Computed values

As measured, unstrained NiSi (Pnma) has a volume of 12.09 Å³/atom (diffraction). PBEsol gives B20 nickel monosilicide in P213, #198 (uniaxial [001] strain of +1.2%) an average volume per atom of 11.2 Å^3/atom.